DFT results

Formula  Symmetry  Case  Theory  Remark  Result  expt.
α-Mg2C3  -  substitutional nickel impurity at the carbon site (2-fold site), 1 out of 24  HSE06 hybrid DFT  -  calculated widest band gap in the vicinity of the Fermi level 1.092 eV; calculated HOMO-LUMO gap 1.006 eV  -
AgCuCdSiTe4  I-4  Au substituting for Cd, 1 in 5  HSE06 hybrid DFT  doubtful: the k-mesh, or the interpolation on it, may be too coarse  calculated widest band gap in the vicinity of the Fermi level 1.017 eV  -
M-type TaGdO4  C2/c, No. 15  substitutional nitrogen impurity at the oxygen site (3-fold site), 1 out of 16  PBE0  doubtful  calculated widest band gap in the vicinity of the Fermi level 3.130 eV  -
SrH12O6Cl2  P321, No. 150  substitutional selenium impurity at the chlorine site, 1 out of 4  DFT (PBEsol)  -  calculated widest band gap in the vicinity of the Fermi level 3.247 eV; calculated HOMO-LUMO gap 0.607 eV  -
Ga6In2Se7S  -  substitutional bromine impurity at the selenium site (site 1 of 7) in a sheet, 1 out of 14  DFT (PBEsol)  -  calculated widest band gap in the vicinity of the Fermi level 1.782 eV; calculated HOMO-LUMO gap 0.000 eV  -
Al2NP  Pmn21, No. 31  -  DSH  -  calculated widest band gap in the vicinity of the Fermi level 1.122 eV; calculated HOMO-LUMO gap 1.122 eV  -
ZrAg2RbCsTe4  P2, No. 3  neutral silver-on-zirconium antisite, 36-atom host supercell  DFT (PBEsol)  doubtful: the moment doesn't fit the electron count, so bands are partly filled on this k-mesh  calculated widest band gap in the vicinity of the Fermi level 1.352 eV; calculated HOMO-LUMO gap 0.000 eV  -
SrLaAgS2Te  Cmcm  -  r²SCAN+rVV10  -  calculated widest band gap in the vicinity of the Fermi level 1.477 eV; calculated HOMO-LUMO gap 1.477 eV  -
wurtzite InAs  P63mc, No. 186  substitutional silicon impurity at the arsenic site, dopant: Si, 4.17%  HSE06 hybrid DFT  -  calculated widest band gap in the vicinity of the Fermi level 0.378 eV; calculated HOMO-LUMO gap 0.000 eV  InAs (wurtzite, P63mc): band gap 0.44 eV (nanostructure, 300 K, polarized photocurrent spectroscopy)
ε-InSe  P-6m2  Au substituting for In (site 2 of 2), 1 in 16  DSH  doubtful  calculated widest band gap in the vicinity of the Fermi level 0.637 eV  undoped InSe (P-6m2): band gap 1.31 eV (4 K, near-band-edge photoluminescence peak)
Ac2NOCl  P3m1, No. 156  substitutional bromine impurity at the chlorine site, 1 out of 9  DD-r²SCANH  -  calculated widest band gap in the vicinity of the Fermi level 3.490 eV; calculated HOMO-LUMO gap 3.490 eV  -
LiTlSSe  C2  P substituting for S, 1 in 10  HSE06 hybrid DFT  -  calculated widest band gap in the vicinity of the Fermi level 1.260 eV; calculated HOMO-LUMO gap 1.260 eV; total magnetic moment per cell 1 μB; largest atomic spin magnetic moment 0.557 μB  -
MgNa2H4Se2O10  P-1, No. 2  substitutional lead impurity at the sodium site, 1 out of 4  DD-RSH-CAM  -  calculated widest band gap in the vicinity of the Fermi level 5.270 eV; calculated HOMO-LUMO gap 5.270 eV; total magnetic moment per cell 1 μB; largest atomic spin magnetic moment 0.544 μB  -
double perovskite InOsCa2O6  -  -  BEEF-vdW  not the ground state  calculated widest band gap in the vicinity of the Fermi level 0.390 eV; calculated HOMO-LUMO gap 0.390 eV  -
Zn4Se3Te  Pmm2, No. 25  neutral selenium vacancy (site 1 of 2), 32-atom host supercell  MN12-SX  -  calculated widest band gap in the vicinity of the Fermi level 2.239 eV; calculated HOMO-LUMO gap 2.239 eV  -
MnS2O6F2  P-3, No. 147  -  r2SCAN meta-GGA  -  calculated widest band gap in the vicinity of the Fermi level 4.202 eV; calculated HOMO-LUMO gap 4.202 eV  -
Cu3K2Se4O12  P-1, No. 2  -  HSE06 hybrid DFT  doubtful  calculated widest band gap in the vicinity of the Fermi level 3.259 eV  -
GaCdSbTe  R3m, No. 160  -  GW (G0W0@r²SCAN)  -  calculated widest band gap in the vicinity of the Fermi level 0.537 eV; calculated HOMO-LUMO gap 0.537 eV  -
SnGa2I6  R3, No. 146  substitutional indium impurity at the tin site, 1 out of 4  DD-PBE0  -  calculated widest band gap in the vicinity of the Fermi level 1.547 eV; calculated HOMO-LUMO gap 1.123 eV; total magnetic moment per cell 1 μB; largest atomic spin magnetic moment 0.340 μB  -
CdV2Cl6  C2/m, No. 12  substitutional chromium impurity at the vanadium site, 1 out of 6  DD-r²SCANH  not the ground state; doubtful  calculated widest band gap in the vicinity of the Fermi level 3.821 eV  -
FeLiAs2O7  C2, No. 5  substitutional bismuth impurity at the arsenic site, 1 out of 6  HSE06 hybrid DFT  -  calculated widest band gap in the vicinity of the Fermi level 2.574 eV; calculated HOMO-LUMO gap 2.574 eV; total magnetic moment per cell 15 μB; largest atomic spin magnetic moment 4.243 μB  -
Zn3AsCl3  Pm, No. 6  neutral zinc vacancy (site 2 of 3), 28-atom host supercell  AM05  -  calculated widest band gap in the vicinity of the Fermi level 1.090 eV; calculated HOMO-LUMO gap 1.090 eV  -
Sr7H12Br2  P-6, No. 174  -  DD-r²SCANH  -  calculated widest band gap in the vicinity of the Fermi level 5.944 eV; calculated HOMO-LUMO gap 5.944 eV  -
MoZnO4  P2/c, No. 13  substitutional gold impurity at the molybdenum site, 1 out of 4  rVV10  -  calculated widest band gap in the vicinity of the Fermi level 1.482 eV; calculated HOMO-LUMO gap 0.000 eV  undoped MoZnO4 (wolframite, P2/c): band gap 3.22 eV